DFT results

PtCu₅Sn₆ (C2/m, monoclinic), +1% biaxial strain in the (001) plane | PBEsol | average DOS within approximately ±0.4 eV of the Fermi level 0.340 states/eV per atom | total energy per atom referenced to zero strain 1.534 meV/atom | avg. in-plane stress (+ = tension) 1.468 GPa
BiSbSeTe2 (Cm) | PET-MAD-S 1.6+D3(BJ) (machine-learned potential) | enthalpy of formation -0.3 eV/atom
Pd₅NiGe₃ (Amm2, orthorhombic), +3.6% uniaxial strain along [010], other dimensions held | revTPSS | calculated band-gap energy 0.0 eV
MnCo₂ (P3̄m1, trigonal), at 5 GPa | MEAM (force field) | mean atomic volume 11 Å^3/atom
Hf₂Zr₂S₃Se₅, two-dimensional structure | r2SCAN (remark: doubtful: it includes the strain energy of another functional's geometry) | enthalpy of formation -1.7 eV/atom
MgLu₂S₄ thiospinel, started as Fd-3m | PBEsol | mass density 5.212 g/cm³ | mean nearest-neighbor separation 2.518 Å | lattice constant a 10.86 Å | shortest interatomic distance involving Mg 2.465 Å; vs experiment: a = 10.95 Å (spinel)
TiVNbCo₉ (P4mm, tetragonal) | MACE-MPA-0 (machine-learned potential) | second-order elastic constant C44 138.7 GPa
rhombohedral In₂O₃, -1% biaxial strain in the (11-20) plane | PBEsol | mean atomic volume 13 Å^3/atom; vs experiment: unstrained In2O3 (R-3c): volume = 12.61 Å³/atom (diffraction)
Sc₃AlO₆ (R3̄, rhombohedral), on the lattice of AlIn3O6 | LDA | m_e* 2.45 mₑ
ZrSi2O6 (C222) | mBJ (remark: doubtful) | directionally averaged hole effective mass (harmonic mean) 3.284 mₑ
alpha-Zr (P63/mmc), -3.6% biaxial strain in the (0001) plane | ADP (force field) | total energy per atom referenced to zero strain 39.72 meV/atom | avg. in-plane stress (+ = tension) -7.596 GPa
LaSbO4 (Cmc21) | RPBE | calculated band-gap energy 2.2 eV
La₅ScO₉ (R3, rhombohedral) | MACE-MPA-0 (machine-learned potential) | mean atomic volume 16 Å^3/atom
ordered Mg₀.₅Hg₀.₅Se (R3m, rhombohedral) | r2SCAN (remark: without LO-TO splitting) | highest Γ-point phonon frequency 271 cm⁻¹
In₇Sb (P6̄m2, hexagonal) | PBE | mean atomic volume 28 Å^3/atom
ordered TlCl₀.₅I₀.₅ (Amm2, orthorhombic) | rev-vdW-DF2 | lattice constant a 5.022 Å | lattice parameter b 4.525 Å | cell parameter along the c axis 12.51 Å | mass density 6.674 g/cm³ | mean nearest-neighbor separation 3.137 Å | minimum first-shell distance around I 3.304 Å